According to PET-MAD-S 1.6 (machine-learned potential), rhombohedral LaTeF (R-3m, No. 166) has an average κL at room temperature of 2.212 W/m·K, a basal-plane (⊥ c) lattice thermal conductivity at room temperature of 2.313 W/m·K, a c-axis κ_lat at room temperature of 2.013 W/m·K and an orientation-averaged phonon thermal conductivity at room temperature for isotopically pure material of 2.223 W/m·K.

According to PET-MAD-S 1.6 (machine-learned potential), hexagonal ScAlCO (P6₃mc, No. 186) (+0.8% uniaxial deformation along [1-100]) has an average κL at room temperature of 23.18 W/m·K, a basal-plane (⊥ c) lattice thermal conductivity at room temperature of 24.47 W/m·K, a c-axis κ_lat at room temperature of 20.60 W/m·K and an orientation-averaged phonon thermal conductivity at room temperature for isotopically pure material of 23.20 W/m·K.

According to PET-MAD-S 1.6+D3(BJ) (machine-learned potential), ZrSiO4 (I41/amd) has an average κL at room temperature of 24.65 W/m·K, a basal-plane (⊥ c) lattice thermal conductivity at room temperature of 22.29 W/m·K, a c-axis κ_lat at room temperature of 29.38 W/m·K and an orientation-averaged phonon thermal conductivity at room temperature for isotopically pure material of 25.27 W/m·K. In the lab, it shows a thermal conductivity of 6.1 W/(m K) (zircon, ceramic), a thermal conductivity of 0.0401 W/(cm K) (zircon, single crystal, in the basal plane, 318.7 K, natural crystal with some impurity) and a thermal conductivity of 4.8 W/(m K) (zircon, along c, 298 K).

According to PET-OMat-S (machine-learned potential), chalcopyrite-type CuPN₂ (+0.8% uniaxial deformation along [001]) has an average κL at room temperature of 11.19 W/m·K, a basal-plane (⊥ c) lattice thermal conductivity at room temperature of 9.484 W/m·K, a c-axis κ_lat at room temperature of 14.59 W/m·K and an orientation-averaged phonon thermal conductivity at room temperature for isotopically pure material of 11.22 W/m·K.

According to PET-MAD-S 1.6 (machine-learned potential), rhombohedral InGaN₂ (R-3m, No. 166) (pressurized to 3 GPa) has an average κL at room temperature of 7.282 W/m·K, a basal-plane (⊥ c) lattice thermal conductivity at room temperature of 6.920 W/m·K, a c-axis κ_lat at room temperature of 8.005 W/m·K and an orientation-averaged phonon thermal conductivity at room temperature for isotopically pure material of 7.297 W/m·K.

According to PET-OMAD-S (machine-learned potential), Li4SrP2 (R-3m) has an average κL at room temperature of 3.598 W/m·K, a basal-plane (⊥ c) lattice thermal conductivity at room temperature of 3.941 W/m·K, a c-axis κ_lat at room temperature of 2.912 W/m·K and an orientation-averaged phonon thermal conductivity at room temperature for isotopically pure material of 3.649 W/m·K.

According to PET-OMat-S (machine-learned potential), MgCu2SnS4 (P-42m) has an average κL at room temperature of 4.806 W/m·K, a basal-plane (⊥ c) lattice thermal conductivity at room temperature of 5.013 W/m·K, a c-axis κ_lat at room temperature of 4.393 W/m·K and an orientation-averaged phonon thermal conductivity at room temperature for isotopically pure material of 4.848 W/m·K.

At the DFT-r2SCAN level, trigonal NaLiMgS₂ (P3m1, No. 156) shows an average κL at room temperature of 3.692 W/m·K, a basal-plane (⊥ c) lattice thermal conductivity at room temperature of 4.465 W/m·K, a c-axis κ_lat at room temperature of 2.147 W/m·K and an orientation-averaged phonon thermal conductivity at room temperature for isotopically pure material of 3.717 W/m·K.

At the DFT-r2SCAN level, rhombohedral Pb₆SnTe₇ (R-3m, No. 166) shows an average κL at room temperature of 0.806 W/m·K, a basal-plane (⊥ c) lattice thermal conductivity at room temperature of 0.784 W/m·K, a c-axis κ_lat at room temperature of 0.850 W/m·K and an orientation-averaged phonon thermal conductivity at room temperature for isotopically pure material of 0.807 W/m·K.

According to PET-OMAD-S (machine-learned potential), CdSiP2 (I-42d) (at 0.5 GPa) has an average κL at room temperature of 10.60 W/m·K, a basal-plane (⊥ c) lattice thermal conductivity at room temperature of 10.88 W/m·K, a c-axis κ_lat at room temperature of 10.05 W/m·K and an orientation-averaged phonon thermal conductivity at room temperature for isotopically pure material of 10.91 W/m·K. In experiments on CdSiP2 (I-42d) at ambient pressure, the thermal conductivity is 13.6 W/(m K) (295 K). In experiments on CdSiP2 (chalcopyrite, I-42d) at ambient pressure, the thermal conductivity is 13.6 W/(m K) (single crystal).

At the DFT-r2SCAN level, rhombohedral BeZnTe₂ (R3m, No. 160) (biaxial ε∥ = +3%, (0001) plane) shows an average κL at room temperature of 16.16 W/m·K, a basal-plane (⊥ c) lattice thermal conductivity at room temperature of 16.28 W/m·K, a c-axis κ_lat at room temperature of 15.94 W/m·K and an orientation-averaged phonon thermal conductivity at room temperature for isotopically pure material of 17.09 W/m·K.

According to DFT-r2SCAN, Mg3ZnTe4 (P-43m) has an average κL at room temperature of 11.64 W/m·K and an orientation-averaged phonon thermal conductivity at room temperature for isotopically pure material of 12.14 W/m·K.

According to PET-MAD-S 1.6 (machine-learned potential), monoclinic CuCdAlTe₃ (Cm, No. 8) has an average κL at room temperature of 5.697 W/m·K and an orientation-averaged phonon thermal conductivity at room temperature for isotopically pure material of 5.791 W/m·K.

At the DFT-r2SCAN level, monoclinic Na₂CN₂ (disodium cyanamide) (C2/m, No. 12) shows an average κL at room temperature of 5.921 W/m·K and an orientation-averaged phonon thermal conductivity at room temperature for isotopically pure material of 5.922 W/m·K.

According to DFT-r2SCAN, rhombohedral Cu₂ScAlO₄ (R-3m, No. 166) ((1+1) SL) has an average κL at room temperature of 18.10 W/m·K, a basal-plane (⊥ c) lattice thermal conductivity at room temperature of 15.52 W/m·K, a c-axis κ_lat at room temperature of 23.26 W/m·K and an orientation-averaged phonon thermal conductivity at room temperature for isotopically pure material of 18.35 W/m·K.

At the PET-MAD-S 1.6 (machine-learned potential) level, orthorhombic ScAl₃N₄ (Amm2, No. 38) (pressurized to 20 GPa) shows an average κL at room temperature of 103.6 W/m·K and an orientation-averaged phonon thermal conductivity at room temperature for isotopically pure material of 103.7 W/m·K.